Simulation summary

Crystal & Symmetry & System & Functional & Remark & Result & experiment \\
\hline
CuInTe2 & I-42d, #122 & - & PET-OMat-S (machine-learned potential) & - & volume 31.2 Å³ per atom & volume 29.33 Å³/atom (diffraction) \\
ZnIn8 & - & (100) slab, t_film ≈ 10 Å, surface ∥ parent {110}_cubic, outermost In → Hg & mTASK & - & work function 3.79 eV & - \\
orthorhombic perovskite BaTiO3 & - & Ir at the Ti position, 12.5% Ir doping & M06-SX & doubtful & calculated widest gap near the Fermi level 1.716 eV & undoped BaTiO3 (perovskite, P4mm): band gap 3.3 eV (approximate) \\
CsCl2 & C2/m & - & HSE06 & - & calculated band gap 3.41 eV & - \\
La4PdZn & P4/mcc, #124 & - & PBEsol & - & formation energy -0.31 eV per atom & - \\
Fe2ZnAl & I4/mmm, #139 & neutral antisite Fe on the Al sublattice, supercell of 36 atoms & PBEsol+DMFT & - & largest lasting moment of a d shell in the paramagnet 2.065 μB; largest instantaneous moment of a d shell 2.459 μB & - \\
Cd2Hg2Zn3Te7 & Cm & Bi substituting for Te (site 2 of 7), 1 in 21 & r2SCAN & - & substitution energy 1.84 eV & - \\
Hf3Cu2Zn3 & P-62m, #189 & Ag at the Cu position, 1 out of 6 & r2SCAN & - & density of states within about 0.4 eV of the Fermi level 0.684 states/eV per atom & - \\
Ba2SnBiO6 & Fm-3m, #225 & neutral vacancy on the Sn sublattice, supercell of 40 atoms & r2SCAN & - & density of states within about 0.4 eV of the Fermi level 0.032 states/eV per atom & - \\
Pd5Sn & Cmme & - & PET-OMat-S (machine-learned potential) & - & shear modulus (Hill average) 42.23 GPa; Young's modulus (Hill average) 116.0 GPa; Poisson's ratio (Hill average) 0.373; longitudinal speed of sound in a polycrystal 4.309 km/s; transverse speed of sound in a polycrystal 1.939 km/s; elastic Debye temperature 258.2 K & - \\
Cs2SeCl6 & Fm-3m, #225 & neutral Cs interstitial, supercell of 36 atoms & r2SCAN & - & largest shift of a host atom 2.042 Å & - \\
K3WS4 & I-43m, #217 & (001)-oriented surface, 19.0-Å-thick slab & WC & - & work function 3.07 eV & - \\
LaYSc6 & P-6m2, #187 & Zr at the Sc position (site 2 of 2), 5.56% Zr doping & HSE06 & - & density of states within about 0.4 eV of the Fermi level 1.275 states/eV per atom & - \\
Hf3Ge2 & P4/mbm & - & AM05 & - & density of states within about 0.4 eV of the Fermi level 0.668 states/eV per atom & - \\
Au3GaSn & P21/m & (010) surface, 6.3 Å film & HSE12s+SOC & - & calculated band gap 0.00 eV & - \\
Ag6TaNbTe8 & P-4m2 & Mn substituting for Ag (site 1 of 3), 1 in 12 & HSE06 & doubtful & calculated widest gap near the Fermi level 0.586 eV; calculated gap between filled and empty levels 0.586 eV & - \\
NaTl2CrCl6 & P-3m1, #164 & (11-20)-oriented surface, 10.3-Å-thick slab & HISS & - & electron affinity 3.76 eV & - \\
Co3Pd5Ni2 & P3m1, #156 & Rh at the Co position (site 2 of 3), 16.7% Rh doping & SOGGA & - & density of states within about 0.4 eV of the Fermi level 1.298 states/eV per atom; spin polarisation near the Fermi level -51.38 %; net spin moment of the cell 16.18 μB; largest spin moment on one atom 1.999 μB & - \\
Ru & - & substitutional Cu dopant, 6.25% Cu doping, +1.6% biaxial strain in the (0001) plane & r2SCAN & - & density of states within about 0.4 eV of the Fermi level 0.924 states/eV per atom & - \\
Rb2CdZn2O4 & C2/m & (110) surface, 13.1 Å film & HSE06 & - & ionization energy 4.66 eV & - \\
GaAlAsSb & P-4m2, #115 & neutral vacancy on the Al sublattice (next to 4 Sb), 32-atom supercell, elemental reference states & PET-OMat-S (machine-learned potential) & - & formation energy 1.97 eV & - \\
Sn5S6Se4 & - & Cl substituting for S (site 2 of 3) in a sheet, 1 in 12 & r2SCAN & doubtful & work function 5.09 eV & - \\
Ti3PtC2 & P63/mmc, #194 & neutral vacancy on the Pt sublattice, 48-atom supercell, elemental reference states & HSE06 & doubtful: it includes the strain energy of another functional's geometry & formation energy 2.73 eV & - \\
beta-Ti3Au & Pm-3n, #223 & Cd at the Au position, 1 out of 16 & r²SCAN+SOC & - & density of states within about 0.4 eV of the Fermi level 0.972 states/eV per atom & - \\
HfTiSnS6 & P3m1, #156 & neutral antisite Sn on the Ti sublattice, 36-atom supercell, elemental reference states & OFR2 & doubtful: it includes the strain energy of another functional's geometry & formation energy 3.14 eV & - \\
Sn2BiSbSe6 & R3, #146 & - & HSE06+D3(BJ) & - & onset of strong absorption (10 per μm) 1.602 eV; reflectance at 589 nm 38.13 %; refractive index at 589 nm 4.080; extinction coefficient at 589 nm 0.755; refractive index at 193 nm 1.268; extinction coefficient at 193 nm 1.831 & - \\
BaPbOsO6 & P312, #149 & neutral interstitial H, supercell of 27 atoms & PBEsol & - & largest shift of a host atom 0.372 Å & - \\
Rh3Pd & P4/mmm, #123 & (110)-oriented surface, 5.7-Å-thick slab & r²SCAN+SOC & - & density of states within about 0.2 eV of the Fermi level 1.686 states/eV per atom & - \\
WO3 & P-421m, #113 & Ru at the W position, 1 out of 8 & MS-PBEl & - & calculated gap between filled and empty levels 0.000 eV & - \\
MoO2Cl2 & Cc, #9 & two-dimensional crystal, 2-layer-thick film & LDA & - & electron affinity 5.81 eV & - \\
Ca2NCl & P63/mmc, #194 & (11-20)-oriented surface, 5.4-Å-thick slab & HSE06 & - & calculated smallest direct gap 1.573 eV & - \\
Hf3ZrCo2 & Pmc21 & (110) surface, 7.6 Å film & HISS & - & work function 3.44 eV & - \\